DFT results

Li2CaGeO4 (I-42m), +3% biaxial strain in the (001) plane / PBEsol+D3 / energy relative to the unstrained cell 10.40 meV/atom / mean in-plane stress, positive in tension 5.040 GPa
IrPtAg2 (P4/mmm, no. 123) / PBEsol / magnetic moment 0.08 μB/atom
MoSi2-type OsAl2, +1% biaxial strain in the (110) plane, other dimensions held / PBEsol / mean distance to the nearest neighbour 2.607 Å / shortest distance from Os to its first shell of neighbours 2.607 Å / longest distance from Os to its first shell of neighbours 3.172 Å
BN (F-43m), +1% biaxial strain in the (110) plane / PBEsol / electron effective mass 0.38 m_e
gold (Au) (Fm-3m, no. 225) / r2SCAN / electron-phonon coupling constant λ 0.206 / electrons' mean free path at 300 K 30.72 nm [measured: electron–phonon coupling constant = 0.13 (femtosecond pump-probe reflectivity)]
cubic titanium monocarbide / GFN1-xTB (tight binding) / shear modulus (Hill average) 140.5 GPa / Young's modulus (Hill average) 359.7 GPa / elastic constant C11 463.6 GPa / elastic constant C12 177.4 GPa / elastic constant C44 138.8 GPa / Poisson's ratio (Hill average) 0.280 [measured: shear modulus = 182 GPa (cubic, 293 K, polycrystal average from single-crystal data), Young's modulus = 451 GPa (fcc), C11 = 500 GPa (NaCl structure), C12 = 113 GPa, C44 = 175 GPa (cubic, single crystal, 298 K), Poisson's ratio = 0.191]
RuSe2 (Pa-3), at 4.5 GPa / PET-OMAD-S (machine-learned potential) / shear modulus (Hill average) 108.0 GPa / Young's modulus (Hill average) 266.8 GPa / elastic constant C11 350.1 GPa / elastic constant C12 77.56 GPa / elastic constant C44 92.32 GPa / Poisson's ratio (Hill average) 0.236
L12 LaPd3 (Pm-3m) / r2SCAN / density of states within about 0.2 eV of the Fermi level 0.231 states/eV per atom / mean Fermi velocity 7.879 10⁵ m/s / Drude plasma energy (mean over directions) 4.609 eV / resistivity times mean free path, ρλ (mean over directions) 18.99 10⁻¹⁶ Ω m²
α-Ti (P63/mmc), at 10 GPa / LDA (remark: without LO-TO splitting) / highest zone-center phonon 259 cm-1
LiAu2Al (Fm-3m, no. 225) / PBEsol / volume 14.9 Å³/atom
lithium carbodiimide (Li2CN2) (I4/mmm, no. 139), at 6 GPa / rSCAN / hole mass (harmonic mean over directions) 1.050 m_e
cubic boron monoarsenide (F-43m, no. 216), at 7.5 GPa / PBE / hole mass (harmonic mean over directions) 0.233 m_e
rock-salt muriate of potash (Fm-3m, no. 225) / GW (G0W0 from PBEsol) / calculated smallest direct gap 8.043 eV [measured: band gap = 8.7 eV (single crystal, direct)]
zinc germanium dinitride (ZnGeN2) (R-3m, no. 166) / PBE / formation energy 0.25 eV/atom
sodium rhenate(VII) (NaReO4) (I41/a, no. 88) / r2SCAN / calculated band gap 3.85 eV
wurtzite cadmium(II) selenide / PET-MAD-S 1.6 (machine-learned potential) / formation energy -0.76 eV/atom [measured: formation enthalpy = -142.3 kJ/mol (α, 298.15 K, third law evaluation, transpiration vapour pressure)]
hexagonal lanthanum(III) chloride (P63/m, no. 176) / PET-OMat-S (machine-learned potential) / volume 27.3 Å³/atom
TiW3 (Cmmm, no. 65) / r2SCAN / volume 15.9 Å³/atom
WV2 (Fd-3m) / PET-MAD-S 1.6 (machine-learned potential) / shear modulus (Hill average) 78.82 GPa / Young's modulus (Hill average) 209.6 GPa / elastic constant C11 327.9 GPa / elastic constant C12 143.3 GPa / elastic constant C44 70.93 GPa / Poisson's ratio (Hill average) 0.330
LiPtAl2 (Fm-3m, no. 225) / PET-OMAD-S (machine-learned potential) / longitudinal speed of sound in a polycrystal 4.928 km/s / transverse speed of sound in a polycrystal 2.545 km/s / elastic Debye temperature 354.1 K
AlB2-type niobium diboride (P6/mmm, no. 191), -2% uniaxial strain along [11-20] / PET-MAD-S 1.6 (machine-learned potential) / lowest optical phonon at the zone centre (negative if imaginary) 402.7 cm⁻¹
MgAgBi (F-43m) / PBEsol / lattice constant a 6.632 Å / density 7.769 g/cm³ / mean distance to the nearest neighbour 2.872 Å / mean distance from Bi to its 4 nearest neighbours 2.872 Å
Heusler LiPd2Ge / r²SCAN+rVV10 / density of states within about 0.2 eV of the Fermi level 0.421 states/eV per atom / mean Fermi velocity 7.619 10⁵ m/s
fcc palladium / AM05 / density of states within about 0.2 eV of the Fermi level 2.144 states/eV per atom / mean Fermi velocity 2.960 10⁵ m/s / Drude plasma energy (mean over directions) 7.447 eV / resistivity times mean free path, ρλ (mean over directions) 4.086 10⁻¹⁶ Ω m² [measured: plasma energy = 6.5 eV (crystalline, Drude range up to 0.16 eV, damping 0.16 eV, optical)]